Experiment gives PbS (Fm-3m) a band gap of 0.41 eV (bulk). When galena (lead(II) sulfide) (space group Fm-3m, cubic) is calculated with HISS, the computed band gap Eg is 1.16 eV.
When Cd3TeS2 (space group C2) is calculated with HSE06 hybrid DFT, the computed band gap Eg is 1.38 eV.
We ran DD-RSH-CAM on Na2HfO3 (sodium hafnate) (space group C2/c, monoclinic) and found that its computed band gap Eg is 7.33 eV.
Experimentally, unstrained STi2 (Pnnm) has a band gap of 0 eV (metallic, no gap). When STi2 (space group P-3m1, trigonal) (at the lattice parameters of Zr2S) is calculated with HSE12+SOC, the computed band gap Eg is 0.00 eV.
We ran r2SCAN meta-GGA on CaGe2Zn2 (space group I4/mmm, tetragonal) and found that its computed band gap Eg is 0.00 eV.
We ran DFT-LDA on AlGaN3Sc (space group P3m1, trigonal) ((0001) plane strained biaxially by +0.75%) and found that its computed band gap Eg is 1.24 eV.
When B7N4P3 (space group I-4m2) (at 1.5 GPa) is calculated with GFN1-xTB (tight binding), the computed band gap Eg is 1.80 eV.
When HfS2 (P-3m1) at ambient pressure is measured, the band gap is 1.96 eV. We ran evGW0@PBEsol on HfS2 (hafnium disulphide) (space group R-3m, rhombohedral) (P = 0.5 GPa) and found that its computed band gap Eg is 1.94 eV.
We ran GAM on TiAl3-type Pd3V (shear strain of +1.5% between the [100] and [001] directions) and found that its computed band gap Eg is 0.00 eV.
When ordered Sr0.5Ca0.5O (space group I4_1/amd, tetragonal) is calculated with SG4, the computed band gap Eg is 3.30 eV.
We ran B1WC on AlCa2NbO6 (space group Fm-3m, cubic) and found that its computed band gap Eg is 4.48 eV.
When N5Ta2VZr2 (space group P-6m2, hexagonal) (at the lattice parameters of Ta2Nb2VN5) is calculated with HISS, the computed band gap Eg is 0.00 eV.
We ran r²SCAN+SOC on Hf8Rh2AgAu (space group I4/mmm) (-2% biaxial strain in the (110) plane) and found that its computed band gap Eg is 0.00 eV.
When CaCd2Sb2 (space group P-3m1, trigonal) (P = 6 GPa) is calculated with r2SCAN meta-GGA, the computed band gap Eg is 0.62 eV.
In the lab, unstrained HfSe2 (1T octahedral layered, P-3m1) shows a band gap of 1.13 eV. We ran rVV10 on CdI2-type hafnium diselenide (shear strain of +1.5% between the [1-100] and [0001] directions) and found that its computed band gap Eg is 0.41 eV.
When AlZn3 (space group Pm-3m, cubic) is calculated with HSE06 hybrid DFT, the computed band gap Eg is 0.00 eV.
We ran DFT-LDA on ordered Mg0.75Cd0.25S0.25Se0.25Te0.5 (space group Cm, monoclinic) and found that its computed band gap Eg is 1.36 eV.
We ran r2SCAN meta-GGA on ordered Ga0.4Al0.6P0.6As0.4 (space group R3m, rhombohedral) and found that its computed band gap Eg is 1.56 eV.
We ran HSE06 hybrid DFT on CuGeLu (space group P6_3mc, hexagonal) and found that its computed band gap Eg is 0.00 eV.
We ran HSE06 hybrid DFT on Ba3Cu6Mg2Zn (space group C2/m, monoclinic) and found that its computed band gap Eg is 0.00 eV.
When HfMnSc2 (space group P4/mmm, tetragonal) is calculated with r²SCAN+SOC, the computed band gap Eg is 0.00 eV.
When unstrained CoO2Pd (delafossite, R-3m) is measured, the band gap is 0 eV (metallic, no gap). When CoO2Pd delafossite (uniaxial strain ∥ [0001]: +1.5%, transverse dimensions constant) is calculated with LAK, the computed band gap Eg is 0.00 eV.
We ran r2SCAN meta-GGA on Al3AsSb2 (space group I-4m2, tetragonal) (uniaxial strain ∥ [001]: +3%, transverse dimensions constant) and found that its computed band gap Eg is 1.22 eV.
We ran HSE06 hybrid DFT on orthorhombic bismuth metasilicate (space group Cmc2_1, orthorhombic) (shear strain of +3.6% between the [001] and [010] directions) and found that its computed band gap Eg is 4.01 eV.